Computed values

Experiment gives unstrained InGaS3 (P61) a band gap of 2.73 eV (imaging spectroscopic ellipsometry). According to GW (G0W0 from PBEsol), InGaS3 (space group R3c, rhombohedral) ((0001) biaxial strain, ε = +3%) has a theoretical band gap of 0.5 eV. At the RPBE level, Ag4Te3 (space group R-3m, rhombohedral) shows a N(E) within ~0.2 eV of E_F of 0.554 states/eV per atom.